{"compound": "tantalum telluride Ta2Te5", "space_group": "I4/mmm", "method": "LDA", "atomic volume [A^3/atom]": 47.2}
{"compound": "C2SiW", "space_group": "P3m1", "method": "PET-MAD-S 1.6 (machine-learned potential)", "Voigt–Reuss–Hill shear modulus [GPa]": 82.11, "polycrystalline Young's modulus (Hill) [GPa]": 220.7, "stiffness matrix element C11 [GPa]": 367.6, "stiffness matrix element C12 [GPa]": 153.1, "stiffness matrix element C13 [GPa]": 145.4, "stiffness matrix element C33 [GPa]": 523.3}
{"compound": "TiNiCuAl intermetallic", "space_group": "P4mm", "system": "biaxial ε∥ = -1.2%, (001) plane", "method": "LDA", "density of electronic states g(E) within roughly 0.2 eV on either side of the Fermi level [states/eV per atom]": 0.956, "average Fermi velocity [10⁵ m/s]": 3.320, "maximum local spin moment [Bohr magnetons]": 0.000}
{"compound": "hcp Fe", "space_group": "P6_3/mmc", "system": "biaxial ε∥ = +1.5%, (10-10) plane", "method": "GGA-PBE", "remark": "doubtful", "density of electronic states g(E) within roughly 0.2 eV on either side of the Fermi level [states/eV per atom]": 1.337, "average Fermi velocity [10⁵ m/s]": 3.480, "ΔE vs. the undeformed cell [meV/atom]": 8.272, "average in-plane stress (σxx + σyy)/2 (tensile > 0) [GPa]": 8.678}
{"compound": "Ge3Hf3N8", "space_group": "P-6", "system": "-3% biaxial strain in the (0001) plane", "method": "GGA-PBEsol", "calculated lowest direct band-gap energy E_dir [eV]": 1.418}
{"compound": "yttrium barium copper oxide YBa2Cu3O7", "space_group": "Pmmm", "system": "+2% strain applied along the [100] axis", "method": "optB88-vdW", "remark": "doubtful", "density of electronic states g(E) within roughly 0.4 eV on either side of the Fermi level [states/eV per atom]": 0.305}
{"compound": "cesium cadmium lead fluoride Cs2CdPbF6", "space_group": "Fm-3m", "method": "PBEsol+D3", "calculated band-gap energy [eV]": 3.52}
{"compound": "Mg4O8SiZr", "space_group": "C2/m", "method": "GGA-PBEsol", "remark": "doubtful", "directionally averaged hole effective mass (harmonic mean) [m_0]": 3.284}
{"compound": "rhombohedral Ni3Se2", "system": "biaxial ε∥ = -1.5%, (0001) plane", "method": "GGA-PBEsol", "atomic volume [A^3/atom]": 14.2, "expt.": "unstrained Ni3Se2 (R32): volume = 15.22 Å³/atom (diffraction)"}
{"compound": "Ag2CuAl2 intermetallic", "space_group": "Immm", "system": "biaxial ε∥ = +1%, (001) plane", "method": "EAM (force field)", "remark": "doubtful: it relaxed to a cell whose proportions differ from the given one's by over 8%", "atomic volume [A^3/atom]": 16.1}
{"compound": "lead tin sulfide Pb3SnS4", "space_group": "Cmmm", "method": "PET-OMat-S (machine-learned potential)", "Voigt–Reuss–Hill shear modulus [GPa]": 26.60, "polycrystalline Young's modulus (Hill) [GPa]": 68.35, "Hill-averaged Poisson ratio": 0.285, "aggregate compressional wave velocity VP [km/s]": 3.606, "S-wave velocity of the polycrystalline material [km/s]": 1.979, "ΘD (elastic) [K]": 220.2}
{"compound": "AlBNP", "space_group": "P-6m2", "system": "shear strain of +4.5% between the [1-100] and [11-20] directions", "method": "PBE+D3(BJ)", "ΔE vs. the undeformed cell [meV/atom]": 12.38, "τ [GPa]": 6.297}